Calculated properties

1. KCu$_4$Se$_3$ (space group P4/mmm, no. 123), point defect Ba$_{\mathrm{K}}$, 1-in-4 replacement: DFT-PBEsol DOS near E$_F$ (about ±0.4 eV) 0.359 states/eV per atom
2. Al$_5$P$_3$N$_2$ (space group R3m, no. 160), (11-20) facet, thickness t = 3.6 Å: PET-MAD-S 1.6 (machine-learned potential) surface energy σ 0.38 J/m^2
3. hexagonal CsCdBr$_3$, point defect Al$_{\mathrm{Cd}}$, 1-in-6 replacement: DFT-PBEsol lattice parameter along the a axis 7.568 Å, unit-cell parameter c 6.695 Å, average distance from the impurity site to the 6 nearest atoms 2.539 Å, volumetric strain based on volume per atom -1.496 %
4. CsMnSb (space group P4/nmm): DFT-PBEsol maximum spin magnetic moment on a single atom 3.780 μB [measured: ordered moment = 4.31 μB (powder, for Mn, 10 K, neutron diffraction)]
5. YSc$_3$AlN$_5$ (space group Cm, no. 8), point defect Mn$_{\mathrm{Sc}}$ (site 3 of 3), 1-in-9 replacement: MACE-MPA-0 (machine-learned potential) substitution energy 3.33 eV
6. AgNiCuAl (space group P4mm, no. 99), (110) facet, thickness t = 8.2 Å: DFT-PBEsol E$_{vac}$ − E$_F$ 4.60 eV
7. Mg2Fe2Cl2I5Br, sheet: MACE-MPA-0 (machine-learned potential) formation energy per atom -0.93 eV per atom
8. ideal β-cristobalite SiO$_2$: DFT-PBE lattice parameter along the a axis 7.461 Å, crystallographic density D$_x$ 1.921 g/cc, average nearest-neighbor distance 1.615 Å, avg. distance from Si to its 4 NNs 1.615 Å [measured: a = 7.12 Å (cristobalite (C9 type)), density = 2.2 g/cm³ (β-cristobalite)]
9. In2BPSb2 (space group P3m1), (11-20) surface, 6.3 Å film: PBE+D3(BJ) DOS near E$_F$ (about ±0.2 eV) 0.252 states/eV per atom
10. AlW$_2$ (space group Fmmm, no. 69), (001) facet, thickness t = 13.1 Å: PET-OMAD-S (machine-learned potential) surface energy σ 3.90 J/m^2
11. In5As3Sb2 (space group I-4m2), (100) surface, 6.7 Å film: DFT-PBEsol (remark: doubtful: the gap is so narrow that the bands may be crossed or inverted) calculated band gap 0.08 eV [measured: InAs0.6Sb0.4 (random alloy without CuPt ordering, F-43m): band gap = 0.12 eV (film, 13 K, photoluminescence)]
12. Si$_5$GeN$_8$ (space group R-3m, no. 166): DFT (LDA) (remark: doubtful: it includes the strain energy of another functional's geometry) formation energy per atom -1.36 eV per atom
13. NiSbSe (space group P2$_1$3, no. 198), (001) facet, thickness t = 12.1 Å: DFT-PBEsol DOS near E$_F$ (about ±0.2 eV) 0.465 states/eV per atom
14. MnMoO$_4$ (space group P2/c, no. 13): DFT (LDA) (remark: not the ground state) lattice parameter along the a axis 4.458 Å, lattice constant b 5.407 Å, unit-cell parameter c 4.743 Å
15. K2PtH4 (space group I4/mmm), Rb substituting for K, 1 in 8: DFT-PBEsol lattice parameter along the a axis 5.699 Å, unit-cell parameter c 7.718 Å, average distance from the impurity site to the 8 nearest atoms 2.887 Å, volumetric strain based on volume per atom 1.879 %
16. WMoO$_6$ (space group Pmn2$_1$, no. 31), two-dimensional structure, 2L: DFT-PBE VBM depth below vacuum 8.78 eV
17. MgGdGa (space group P-62m), (10-10) surface, 6.3 Å film: DFT-r2SCAN (remark: doubtful) DOS near E$_F$ (about ±0.2 eV) 0.502 states/eV per atom, spin polarization near the Fermi level -5.06 %
18. Mo$_4$S$_5$Te$_2$Se (space group Pm, no. 6): PET-MAD-S 1.6+D3(BJ) (machine-learned potential) bulk modulus B 44 GPa
19. BaSnS2 (space group P21/c): DFT-r2SCAN formation energy per atom -1.51 eV per atom
20. WSeS (space group C2/m, no. 12), two-dimensional structure, 3L: PBE+D3(BJ) VBM depth below vacuum 4.94 eV
21. cuprite-type Ag$_2$O, (111) facet, thickness t = 5.6 Å: DFT (LDA) (remark: doubtful: it includes the strain energy of another functional's geometry) surface energy σ 0.79 J/m^2
22. SnGe$_{10}$Si (space group Pm, no. 6), point defect V$_{\mathrm{Ge}}^{0}$ (site 7 of 10), 24-atom supercell: PBEsol+D3(BJ) DOS near E$_F$ (about ±0.4 eV) 0.195 states/eV per atom
23. Ag$_2$GaAlSe$_4$ (space group I-4, no. 82), point defect V$_{\mathrm{Ag}}^{0}$ (site 2 of 2), 32-site supercell, all Δμ = 0 relative to the elemental phases: PBE+D3(BJ) (remark: doubtful: it includes the strain energy of another functional's geometry) E$_f$ 0.40 eV
24. SnGe5Si2 (space group Cm), In substituting for Ge (site 2 of 3), 10% In: DFT-PBE DOS near E$_F$ (about ±0.4 eV) 0.187 states/eV per atom
25. GeSi$_3$C$_3$Sn (space group P3m1, no. 156), (11-20) facet, thickness t = 5.0 Å: PBE+D3 (remark: doubtful: it includes the strain energy of another functional's geometry) surface energy σ 1.21 J/m^2
26. hcp Tc, (0001) facet, thickness t = 17.6 Å: DFT-PBE E$_{vac}$ − E$_F$ 4.64 eV [measured: Tc (P63/mmc): work function = 4.58 eV (polycrystal)]
27. GeSi$_2$N$_4$ (space group P2$_1$/m, no. 11): HSE06@PBE calculated lowest direct bandgap 5.481 eV
28. TaNb$_3$P$_4$ (space group Cm, no. 8), point defect Mo$_{\mathrm{Nb}}$ (site 1 of 3), doped with 16.7% molybdenum: DFT-PBEsol lattice parameter along the a axis 11.69 Å, lattice constant b 3.313 Å, unit-cell parameter c 6.603 Å, average distance from the impurity site to the 6 nearest atoms 2.488 Å, volumetric strain based on volume per atom -1.327 %
29. ferroelectric orthorhombic HfO$_2$: HSE06@PBE calculated band gap 6.23 eV [measured: HfO2 (phase not stated): band gap = 6.0 eV (gate oxide)]
30. CoPtNi, film, in (001) orientation,, thickness ≈ 13 Å, indexed as {0001} in the underlying hexagonal cell, Au substituted for the outermost Pt: DFT-PBEsol E$_{vac}$ − E$_F$ 4.94 eV
31. BiCl$_3$, two-dimensional structure: WC VBM depth below vacuum 7.85 eV
32. rocksalt LiCl (space group Fm-3m, no. 225), (110) facet, thickness t = 3.6 Å: DFT-r2SCAN surface energy σ 0.30 J/m^2